DFT results

GGA-PBEsol run on trigonal Au3CuSn4 (No. 164), +2.4% axial strain in the [1-100] direction finished: mean atomic volume = 21.6 Å3/atom
LDA run on Ta2O5 (I4/mmm) finished: mean atomic volume = 18.5 Å3/atom; vs observed: Ta2O5 (Pmmm): volume 12.73 Å³/atom (diffraction)
GGA-PBE run on monoclinic MgCdZn2Te4 (No. 6) finished: mean atomic volume = 32.3 Å3/atom
SCAN run on trigonal YLuAl2O6 (No. 164), +2.4% axial strain in the [0001] direction finished: mean atomic volume = 11.5 Å3/atom
PBEsol+D3 run on monoclinic Cu3In2AlO6 (No. 12), +3% axial strain in the [001] direction finished: mean atomic volume = 12.3 Å3/atom
LDA run on rhombohedral In (No. 166) finished: mean atomic volume = 24.9 Å3/atom; vs observed: In (I4/mmm): volume 26.02 Å³/atom (diffraction)
GGA-PBEsol run on tetragonal Sr2GaNbO6 (No. 123) finished: mean atomic volume = 12.4 Å3/atom
LDA run on Te-I finished: mean atomic volume = 32.1 Å3/atom; vs observed: volume 33.99 Å³/atom (diffraction)